We ran rVV10 on rhombohedral C6H18Cr2N12 (space group R-3, rhombohedral) (+1.6% uniaxial strain along [1-100], other dimensions held) and found that its magnetization M is 0.16 Bohr magnetons per atom.

We ran vdW-DF2 on WCrSi4C6 (space group P3m1) and found that its magnetization M is 0.16 Bohr magnetons per atom.

We ran HSE on tetragonal lanthanum chromate(V) (LaCrO4) (space group I41/a, tetragonal) (spins ferromagnetic) and found that its magnetization M is 0.17 Bohr magnetons per atom.

We ran rev-vdW-DF2 on TiSn2VSe3S5 (space group Pm) and found that its magnetization M is 0.08 Bohr magnetons per atom.

When C4H24Cl2N8NiO8Se4 (space group P-1) (on the lattice of C4H24Cl2N8NiO8S4) is calculated with rVV10, the magnetization M is 0.04 Bohr magnetons per atom.

When tetragonal MnRh2Ga4 (space group P4/mmm, tetragonal) is calculated with GGA-PBEsol, the magnetization M is 0.00 Bohr magnetons per atom.

We ran HSE on Cu5Co6Ga (space group Cmmm) (remark: doubtful: it relaxed to a cell whose proportions differ from the given one's by over 8%) and found that its magnetization M is 1.01 Bohr magnetons per atom.

When trigonal HfCrCN (space group P3m1, trigonal) is calculated with OFR2 (remark: not the ground state), the magnetization M is 0.27 Bohr magnetons per atom.

When cubic CmPd3 (space group Pm-3m, cubic) (+3% uniaxial strain along [110]) is calculated with r²SCAN, the magnetization M is 0.00 Bohr magnetons per atom.

When AlB2-type uranium disilicide is calculated with PBEsol+SOC, the magnetization M is 0.34 Bohr magnetons per atom.

We ran GGA-PBEsol on tetragonal Cs3RhO4 (space group I4/mmm, tetragonal) and found that its magnetization M is 0.25 Bohr magnetons per atom.

We ran r²SCAN on rhombohedral Hf2NbMn3 (space group R-3m, rhombohedral) and found that its magnetization M is 0.69 Bohr magnetons per atom.

When tetragonal RaCr2Bi2 (space group I4/mmm, tetragonal) (at 1.5 GPa) is calculated with TM, the magnetization M is 0.00 Bohr magnetons per atom.

We ran r²SCAN on hexagonal BaCo2Si (space group P63/mmc, hexagonal) (-2.4% biaxial strain in the (0001) plane) and found that its magnetization M is 0.79 Bohr magnetons per atom.

We ran r²SCAN on tetragonal RaCrS2 (space group P4/nmm, tetragonal) (+4.5% biaxial strain in the (001) plane) and found that its magnetization M is 1.00 Bohr magnetons per atom.

When wolframite-type NiMoO4 (space group P2/c) is calculated with MS2, the magnetization M is 0.33 Bohr magnetons per atom.

We ran DFT-LDA on tetragonal YFeB (space group P4/nmm, tetragonal) (+3% biaxial strain in the (001) plane) and found that its magnetization M is 0.00 Bohr magnetons per atom.

When cubic CoNi2O4 (space group Fd-3m, cubic) (on the lattice of CoFe2O4) is calculated with GGA-PBEsol (remark: doubtful), the magnetization M is 0.14 Bohr magnetons per atom.

We ran DFT-LDA on orthorhombic ordered MnAl1.5Ga1.5 (space group C222, orthorhombic) (+2.4% biaxial strain in the (001) plane) and found that its magnetization M is 0.45 Bohr magnetons per atom.

We ran r2SCAN+rVV10 on trigonal TiMn2Se6 (space group P-3m1, trigonal) (at 3 GPa) and found that its magnetization M is 0.67 Bohr magnetons per atom.

When hexagonal Co4InNi (space group P-6m2, hexagonal) is calculated with vdW-DF, the magnetization M is 1.17 Bohr magnetons per atom.

When NiCuPt (space group Imma) (at 4.5 GPa) is calculated with AM05, the magnetization M is 0.19 Bohr magnetons per atom.

We ran GGA-PBEsol on monoclinic NiPd5 (space group C2/m, monoclinic) and found that its magnetization M is 0.45 Bohr magnetons per atom.

When trigonal Co5Ni2Si2Ge2 (space group P3m1, trigonal) is calculated with GGA-PBEsol, the magnetization M is 0.03 Bohr magnetons per atom.

When tetragonal Ti2Fe2RhPtAl2 (space group P-4m2, tetragonal) is calculated with GGA-PBEsol (remark: doubtful), the magnetization M is 0.03 Bohr magnetons per atom.

When tetragonal CoPt2Fe (space group P4/mmm, tetragonal) is calculated with WC, the magnetization M is 1.37 Bohr magnetons per atom.

When cubic Mn2CoGe (space group F-43m, cubic) is calculated with DFT-LDA (remark: doubtful), the magnetization M is 0.73 Bohr magnetons per atom. In the lab, Mn2CoGe (F-43m) shows a saturation moment per atom of 0.7475 μB (polycrystal, 5 K, SQUID).

When Mn2Fe3Pt2Ni (space group Pmm2) is calculated with GGA-PBEsol (remark: not the ground state; doubtful: it relaxed to a cell whose proportions differ from the given one's by over 8%), the magnetization M is 1.86 Bohr magnetons per atom.

We ran r²SCAN on tetragonal Rh5Mn (space group P4/mmm, tetragonal) and found that its magnetization M is 0.00 Bohr magnetons per atom.

We ran HSE12s on orthorhombic PdCo2PtGe2 (space group Amm2, orthorhombic) and found that its magnetization M is 0.00 Bohr magnetons per atom.

When tetragonal Hf5Mn4Cu (space group P4/mmm, tetragonal) is calculated with HSEsol, the magnetization M is 0.47 Bohr magnetons per atom.

We ran HSE on UAg2Si2 (space group P4/nmm) and found that its magnetization M is 0.57 Bohr magnetons per atom.